DFT results

fluorite-type CoSi₂ [Fm3̄m, no. 225] by SevenNet-0 (machine-learned potential) (remark: without LO-TO splitting) → highest-frequency Γ mode without LO–TO splitting 319 1/cm
Sn₂GeSi [P4̄m2, no. 115], 3 GPa by GFN1-xTB (tight binding) → cell volume per atom 26.8 Å^3/atom
LaLuAl₂O₆ [Fm3̄m, no. 225] by r²SCAN → electron effective mass m* 0.50 m_e
MnV₂RuO₆ [R3, no. 146] by r²SCAN → net spin moment 0.70 μ_B/atom
Fe₃S₄ [Fd3̄m, no. 227] by PBEsol → formation energy per atom -0.50 eV atom⁻¹
α-GeTe [R3m, no. 160], uniaxially strained by +1% along [112̄0] by LDA → cell volume per atom 26.1 Å^3/atom; vs expt.: unstrained GeTe (Fm-3m): volume 27.16 Å³/atom (diffraction)
Pb₂HfTiO₆ [R3m, no. 160] by r²SCAN → direction-averaged hole mass m_h (harmonic mean) 0.653 m_e
WPO₅ [Pnma, no. 62], under uniaxial strain of +2% in the [010] direction, other dimensions fixed by PBEsol (remark: doubtful) → electronic density of states near the Fermi level (within about 0.4 eV) 0.365 states/eV per atom
C36 TaCo2 [P63/mmc] by MACE-MPA-0 (machine-learned potential) → formation energy per atom -0.22 eV atom⁻¹
TaVNb₂O₁₀ [Cm, no. 8] by vdW-DF-cx (remark: doubtful: the cells may differ in a second way, such as a distortion that only some of them made, so their differences needn't come from the stated change) → electron effective mass m* 0.82 m_e
Co₄GeSi₃ [R3, no. 146], uniaxially strained by -1% along [112̄0] by SevenNet-0 (machine-learned potential) → elastic strain energy 0.752 meV per atom, uniaxial stress (+ tensile, − compressive) -2.160 GPa
Ca₃La₃Sn₂ [Pmmm, no. 47] by PET-MAD-S 1.6 (machine-learned potential) → modulus of rigidity (Hill average) 17.63 GPa, Young's modulus (Voigt–Reuss–Hill average) 45.74 GPa
CaCO₃ [Ama2, no. 40], (001) biaxial strain, ε = +2% by PBE (remark: doubtful) → electron effective mass m* 1.07 m_e
InAlP₂ [P4̄m2, no. 115], uniaxially strained by +0.5% along [110] by HSE06 → calculated minimum vertical band gap 2.324 eV; vs expt.: Al0.5In0.5P (alloy, F-43m): smallest direct gap 2.69 eV (film, 5 K)
C [R3̄, no. 148] by RPBE → calculated VBM–CBM gap 3.38 eV; vs expt.: C (diamond, Fd-3m): band gap 5.5 eV
Te₃SeO₁₂ [P4/m, no. 83] by PBEsol → calculated VBM–CBM gap 0.00 eV
double perovskite Cs₂NaYCl₆, 1 GPa by PET-OMAD-S (machine-learned potential) → cell volume per atom 29.0 Å^3/atom; vs expt.: Cs2NaYCl6 (Fm-3m) at ambient pressure: volume 30.97 Å³/atom (diffraction)
BN [F4̄3m, no. 216] by PBE → lattice parameter along the a axis 3.624 angstrom, D_calc 3.463 g/cc, mean nearest-neighbour distance 1.569 angstrom, shortest N nearest-neighbour distance 1.569 angstrom, maximum first-shell N–neighbour separation r_max 1.569 angstrom; vs expt.: a = 3.615 Å (zincblende, 298 K), density 3480 kg/m³ (cubic (β))
BaSn2PAs [P4mm], at 1.5 GPa by r²SCAN → calculated VBM–CBM gap 0.00 eV
pyrite-type PdSb₂ by MACE-MPA-0 (machine-learned potential) → cell volume per atom 23.6 Å^3/atom; vs expt.: volume 22.45 Å³/atom (diffraction)
Mn₃NiZn₄ [Cmmm, no. 65] by SevenNet-l3i5 (machine-learned potential) → modulus of rigidity (Hill average) 42.62 GPa, Young's modulus (Voigt–Reuss–Hill average) 114.8 GPa, Poisson's ratio (Voigt–Reuss–Hill average) 0.346, polycrystalline longitudinal elastic wave velocity v_l 4.878 km s⁻¹, polycrystalline shear wave velocity 2.365 km s⁻¹, θ_D from the mean sound velocity 334.7 K
Hf₃ZrC₂N₂ [Pm, no. 6], under uniaxial strain of +1% in the [001] direction, other dimensions fixed by PBEsol → mean nearest-neighbour distance 2.279 angstrom, shortest N nearest-neighbour distance 2.275 angstrom, maximum first-shell N–neighbour separation r_max 2.330 angstrom
Nb₄C₃Hf [P6₃/mmc, no. 194] by RPBE → electronic density of states near the Fermi level (within about 0.4 eV) 0.555 states/eV per atom
Pb2HfSnO6 [P4mm] by MACE-MPA-0 (machine-learned potential) → cell volume per atom 14.4 Å^3/atom